Computed values

* cubic intermetallic LiPtIn2 in Fm-3m: GGA-PBEsol compression modulus 99 GPa
* tetragonal rutile SnO2, -1.5% biaxial strain in (001), no Poisson relaxation: GGA-PBEsol average nearest-neighbor distance 2.034 angstrom, minimum distance from Sn to its nearest neighbors 2.034 angstrom, longest Sn–neighbour distance in the first coordination sphere 2.060 angstrom
* tetragonal intermetallic Ta2CuAl in P4/mmm: PET-OMat-S (machine-learned potential) elastic constant C44 106.4 GPa, ν (Hill average) 0.337, polycrystalline longitudinal sound velocity 4.540 km s⁻¹, aggregate shear-wave velocity V_S 2.254 km s⁻¹, elastic-constant Debye temperature T_D 299.6 K
* trigonal ScYGaN3 (scandium yttrium gallium nitride) in P3m1: PET-MAD-S 1.6 (machine-learned potential) formation energy per atom -1.4 eV per atom
* β1-Cu3Al in Fm-3m: DFT-LDA DOS within ~0.2 eV of E_F 0.267 states/eV per atom, average band velocity magnitude at E_F 11.79 10⁵ m/s
* rock-salt CaS in Fm-3m: r²SCAN m_e* 0.42 m0
* rock-salt RbF in Fm-3m, 3 GPa: GGA-PBEsol volume per atom 20 Å³/atom; vs expt.: RbF (Fm-3m) at ambient pressure: volume 22.43 Å³/atom (diffraction)
* tetragonal Ga3NP2 in I-4m2, biaxial ε_∥ = +1.5%, (001) plane: GGA-PBEsol unit-cell parameter a 3.695 angstrom, c 14.98 angstrom, ρ_calc 4.629 g cm⁻³, average nearest-neighbor distance 2.197 angstrom, minimum distance from N to its nearest neighbors 2.081 angstrom, longest N–neighbour distance in the first coordination sphere 2.081 angstrom
* hexagonal CsVBr3 (cesium vanadium bromide) in P63/mmc: LDA+U highest spin moment of any atom 2.547 μ_B; vs expt.: ordered moment 1.8 μB (CsNiCl3 type, for V, extrapolated to 0 K, neutron diffraction)
* AuCuAl in F-43m: GGA-PBEsol frequency of the lowest Γ-point optical mode (negative values denote imaginary frequencies) 160.2 cm^-1
* tetragonal AlScIn2N4 (aluminum scandium indium nitride) in I-4m2: r²SCAN ρ_calc 6.518 g cm⁻³, average nearest-neighbor distance 2.145 angstrom, unit-cell parameter a 4.520 angstrom, c 8.919 angstrom, average Al-site bond length (6 nearest neighbors) 2.177 angstrom
* rock-salt BaSe in Fm-3m, -0.5% biaxial strain in the (001) plane: GGA-PBEsol polycrystalline shear modulus in the Voigt-Reuss-Hill approximation 23.13 GPa, Young's modulus E in the Hill approximation 58.63 GPa, strain energy E_s 0.688 meV per atom, ⟨σ_∥⟩ (tension positive) -0.535 GPa, ν (Hill average) 0.267
* trigonal InYNAs in P3m1: DFT-LDA m_e* 0.13 m0
* tetragonal Sc2InN3 (scandium indium nitride) in I4/mmm, +1.2% axial strain in the [001] direction: PW91 theoretical min. direct gap 0.569 eV
* tetragonal intermetallic TiW2Al in P4/mmm: PET-OMAD-S (machine-learned potential) (remark: without LO-TO splitting) highest optical phonon frequency at Γ 358 cm^-1
* Ti2TaRu3 in P4/mmm: r²SCAN frequency of the lowest Γ-point optical mode (negative values denote imaginary frequencies) 95.90 cm^-1